DFT results

ScRbS2 (R-3m, #166); r2SCAN+rVV10; volume 24 Å³/atom; vs experiment: volume = 23.98 Å³/atom (293 K, diffraction)
Ti2NbMo2Cu3 (P4/mmm), (001) surface; learned potential, on a structure that it relaxed and DFT didn't; adsorption energy of H by a learned potential, on a structure that it relaxed and DFT didn't -0.53 eV; adsorption energy of CH3 by a learned potential, on a structure that it relaxed and DFT didn't 0.68 eV; adsorption energy of H less that of CH3 by a learned potential, on a structure that it relaxed and DFT didn't -1.20 eV
MnBi2YO8 (C2/m, #12); r²SCAN; density 6.80 g/cm³; energy above competing phases 38 meV/atom; cohesive energy 4.75 eV/atom
surface made up of H2N–Si–O–Si(NH)–H dimer units; GGA-PBE; strain and crowding energy 0.94 eV per dimer; ionisation energy 4.32 eV